Computed values

At the DFT (PBEsol) level, tetragonal actinium indium germanide (Ac<sub>2</sub>InGe<sub>2</sub>) (P4/mbm, no. 127) shows a formation energy of -0.70 eV/atom. According to r2SCAN+rVV10, triclinic silver copper vanadium oxide (Ag<sub>2</sub>CuVO<sub>4</sub>) (P1, no. 1) has a shear modulus of 22 GPa and a Young's modulus of 62 GPa. At the HSE06 hybrid DFT level, tetragonal aluminum niobium oxide (AlNbO<sub>4</sub>) (I4<sub>1</sub>md, no. 109) shows a volume of 10.2 Å³/atom. At the HSE06 hybrid DFT level, monoclinic Ag<sub>2</sub>Ti<sub>2</sub>VO<sub>6</sub>(PO<sub>4</sub>) (P2<sub>1</sub>, no. 4) shows a calculated band gap of 3.13 eV. At the r2SCAN meta-GGA level, cubic HgSiF<sub>6</sub> (Fm-3m, no. 225) shows a volume of 15.7 Å³/atom. At the r2SCAN+rVV10 level, the (01-12) face of trigonal NaLa<sub>2</sub>BiSeS (P-3m1, no. 164) shows a surface energy of 0.69 J/m2. According to Boltzmann equation in PET-MAD, on a structure that the potential relaxed and DFT didn't, sapphire (Al<sub>2</sub>O<sub>3</sub>) (temperature: 300, grain: 20) has a share of the lattice thermal conductivity that is tunnelling between modes at 300 K by the Boltzmann equation in a learned potential of 2.27 %, a share of the heat-carrying phonons' scattering that is by four-phonon collisions at 300 K by the Boltzmann equation in a learned potential of 3.8 %, a free path beyond which half of the heat is carried at 300 K by the Boltzmann equation in a learned potential of 39.0 nm, a lattice thermal conductivity along a at 300 K by the Boltzmann equation in a learned potential of 29.97 W/(m K), a lattice thermal conductivity along b at 300 K by the Boltzmann equation in a learned potential of 29.97 W/(m K) and a lattice thermal conductivity along c at 300 K by the Boltzmann equation in a learned potential of 34.01 W/(m K). Measurements on it find a thermal conductivity of 35.6 W/(m K) (in the basal plane, 295 K, laser flash) and a thermal conductivity of 33 W/(m K) (α, corundum, single crystal, along c, undoped). At the r2SCAN+U level, monoclinic magnesium nickel oxide (Mg<sub>16</sub>Ni<sub>21</sub>O<sub>40</sub>) (C2/m, no. 12) shows a bulk modulus of 180 GPa. At the r2SCAN meta-GGA level, trigonal CaNd<sub>2</sub>NS<sub>2</sub> (P-3m1, no. 164) shows a ratio of the second-greatest to the greatest of the three principal plasma energies of 1, a share of sunlight that a flat surface absorbs of 64 %, a transmittance of daylight through a film 10 nm thick of 79 %, a plasmonic quality −ε1/ε2 at 633 nm of 0.10, a reflectance at 633 nm of 25 % and a contrast of the reflectance between polarisations at 633 nm of 28 points. According to r2SCAN meta-GGA, the (21-31) face of rhombohedral zinc titanium nitride (Zn<sub>3</sub>Ti<sub>4</sub>N<sub>7</sub>) (R3, no. 146) has a surface energy of 1.59 J/m2. According to r2SCAN+rVV10, Al4As2S3 (P1) has a shear modulus of 30 GPa and a Young's modulus of 75 GPa. At the r2SCAN meta-GGA level, cubic palladium germanide (Pd<sub>7</sub>Ge) (Fm-3m, no. 225) shows a bulk modulus of 182 GPa. According to r2SCAN+U, Mo2O5 (Cmm2) has a calculated least direct gap of 1.48 eV. According to Boltzmann equation in the hybrid HSE06, Sn4GePI (Fdd2) (temperature: 300) has a mean width of the phonons, as a share of their frequency, at 300 K by the Boltzmann equation in HSE06 of 9.19 %. At the r2SCAN meta-GGA level, Ti4ON4 (I4/mmm) shows a magnetic moment of 0.00 μB/atom. According to r2SCAN meta-GGA, orthorhombic Re-Ru-Os compound Re<sub>8</sub>RuOs (Amm2, no. 38) (wavelength: 633, thickness: 10) has a least plasma energy over polarisations of 4.57 eV, a ratio of the second-greatest to the greatest of the three principal plasma energies of 0.78, a reflectance at 633 nm of 54 %, a plasmonic quality −ε1/ε2 at 633 nm of 0.00, a lightness L* of 79 and a redness a* of 0.00. According to strained cells' levels (r2SCAN, without spin-orbit coupling), Ce2CdN2Se2 (P42/nmc) has an electrons' deformation potential of 2.3 eV. At the r2SCAN+rVV10 level, tetragonal KNaLi<sub>2</sub>Mg<sub>2</sub>Si<sub>2</sub>S<sub>8</sub> (P-4, no. 81) (temperature: 300) shows a lattice thermal conductivity along c at 300 K by the Boltzmann equation in r2SCAN of 0.81 W/(m K). According to HSE06 hybrid DFT, rhombohedral WBO<sub>3</sub> (R-3c, no. 167) (temperature: 300) (remark: without scattering by spins) has a lattice thermal conductivity in its best direction at 300 K by the Boltzmann equation in HSE06 of 28.73 W/(m K), a mean lattice thermal conductivity with one isotope of each element at 300 K by the Boltzmann equation in HSE06 of 29.12 W/(m K), a lattice thermal conductivity along a at 300 K by the Boltzmann equation in HSE06 of 28.73 W/(m K), a lattice thermal conductivity along b at 300 K by the Boltzmann equation in HSE06 of 28.73 W/(m K) and a lattice thermal conductivity along c at 300 K by the Boltzmann equation in HSE06 of 28.31 W/(m K). At the r2SCAN+U level, orthorhombic tantalum vanadium oxide (Ta<sub>2</sub>VO<sub>6</sub>) (Pbcn, no. 60) (temperature: 300) shows a share of the heat-carrying phonons' scattering that is by four-phonon collisions at 300 K by the Boltzmann equation in r2SCAN+U of 3.8 % and a free path beyond which half of the heat is carried at 300 K by the Boltzmann equation in r2SCAN+U of 69.4 nm. According to r2SCAN meta-GGA, the (010) face of orthorhombic titanium tin hydride (Ti<sub>5</sub>Sn<sub>2</sub>H<sub>8</sub>) (Cmmm, no. 65) has a surface energy of 0.30 J/m2. At the Boltzmann equation in r2SCAN level, orthorhombic barium lanthanum gallium oxide (BaLaGaO<sub>4</sub>) (P2<sub>1</sub>2<sub>1</sub>2<sub>1</sub>, no. 19) (temperature: 300) shows a mean lattice thermal conductivity at 300 K by the Boltzmann equation in r2SCAN of 2.00 W/(m K), a ratio of the best direction's lattice thermal conductivity to the worst's at 300 K by the Boltzmann equation in r2SCAN of 1.11, a mean width of the phonons, as a share of their frequency, in r2SCAN at 300 K of 3.3 % and a share of the lattice thermal conductivity that is tunnelling between modes at 300 K by the Boltzmann equation in r2SCAN of 22.14 %. According to HSE06 hybrid DFT, tetragonal Zn<sub>3</sub>SiP<sub>2</sub>Se<sub>2</sub> (P-4m2, no. 115) has a calculated least direct gap of 1.45 eV and a calculated band gap with spin-orbit coupling of 1.37 eV. At the Boltzmann equation in r2SCAN+U level, cubic cadmium manganese indium oxide (CdMnIn<sub>4</sub>O<sub>8</sub>) (F-43m, no. 216) (temperature: 300, grain: 50) shows a mean width of the phonons, as a share of their frequency, at 300 K by the Boltzmann equation in r2SCAN+U of 1.46 % and a share of the lattice thermal conductivity that is tunnelling between modes at 300 K by the Boltzmann equation in r2SCAN+U of 2.78 %.